DFT results

r2SCAN meta-GGA predicts that Ag5CuAl4 [No. 6] has an a of 2.862 Å, a b-axis lattice constant of 4.524 Å and a cell parameter along the c axis of 12.32 Å.
DFT (PBEsol) predicts that palladium substituting for silver (site 3 of 4) in Co3Ag2 [No. 156] (25% Pd substitution) has an a of 2.636 Å, a cell parameter along the c axis of 21.32 Å, a mean dopant-site bond length (CN = 12) of 2.679 Å and a relative change in volume per atom of -1.647 %.
r2SCAN meta-GGA predicts that Pt2CuAl [No. 123] has an a of 3.969 Å and a cell parameter along the c axis of 3.491 Å.
r2SCAN meta-GGA predicts that NbV2 [No. 227] has an a of 7.126 Å.
DFT (PBEsol) gives a (001) film of InVO4 (about 7 Å thick) an a of 4.739 Å, a b-axis lattice constant of 5.631 Å, an average nearest-neighbor distance of 1.821 Å and a vertical distance between the top and bottom atoms of 6.620 Å.
r2SCAN meta-GGA gives NiZrGeAs [No. 129] an a of 3.731 Å and a cell parameter along the c axis of 9.252 Å.
r2SCAN meta-GGA predicts that aluminum substituting for gallium in La2Ni3Ga2 [No. 11] (1 out of 8) has an a of 4.101 Å, a b-axis lattice constant of 7.055 Å, a cell parameter along the c axis of 9.217 Å, a mean dopant-site bond length (CN = 5) of 2.567 Å and a relative change in volume per atom of 0.053 %.
r2SCAN meta-GGA gives Ti3TaAl2C2 [P3m1] an a of 3.052 Å and a cell parameter along the c axis of 13.81 Å.
r2SCAN meta-GGA gives La3YGa4 [P4/mmm] an a of 3.710 Å and a cell parameter along the c axis of 14.96 Å.
r2SCAN meta-GGA predicts that germanium substituting for indium (8-fold site) in IrIn3 [No. 136] (1 out of 24) has an a of 7.023 Å, a cell parameter along the c axis of 7.220 Å, a mean dopant-site bond length (CN = 8) of 2.912 Å and a relative change in volume per atom of -0.962 %.
r2SCAN meta-GGA gives tin substituting for titanium in B11 TiAu (1 out of 16) an a of 3.331 Å, a cell parameter along the c axis of 6.119 Å, a mean dopant-site bond length (CN = 14) of 3.026 Å and a relative change in volume per atom of 0.868 %.
r2SCAN meta-GGA predicts that SnGe5Te6 [No. 6] has an a of 4.464 Å, a b-axis lattice constant of 12.71 Å and a cell parameter along the c axis of 6.174 Å.
r2SCAN meta-GGA predicts that tin substituting for bismuth in Mg2ScBiO6 [No. 146] (1 out of 4) has an a of 5.282 Å, a cell parameter along the c axis of 14.22 Å, a mean dopant-site bond length (CN = 6) of 2.083 Å and a relative change in volume per atom of -0.614 %.
r²SCAN+D3(BJ) gives silver(II) triflate [No. 2] an a of 4.887 Å, a b-axis lattice constant of 5.041 Å, a cell parameter along the c axis of 10.89 Å, a calculated density of 2.936 g/cm3, an average nearest-neighbor distance of 1.437 Å and a mean interlayer d-spacing of 10.66 Å. In experiments on it, a = 4.912, b = 5.114, c = 11.033 Å (on the paper's own axes).
r²SCAN+rVV10 gives AuCoF6 [P-1] an a of 4.854 Å, a b-axis lattice constant of 4.951 Å, a cell parameter along the c axis of 5.340 Å, a calculated density of 5.900 g/cm3, an average nearest-neighbor distance of 1.874 Å and a mean interlayer d-spacing of 4.017 Å.
r2SCAN meta-GGA predicts that P substituting for S in HgGe2S2 [R-3m] (1 in 14) has an a of 3.570 Å, a mean dopant-site bond length (CN = 3) of 2.377 Å and a relative change in volume per atom of -1.819 %.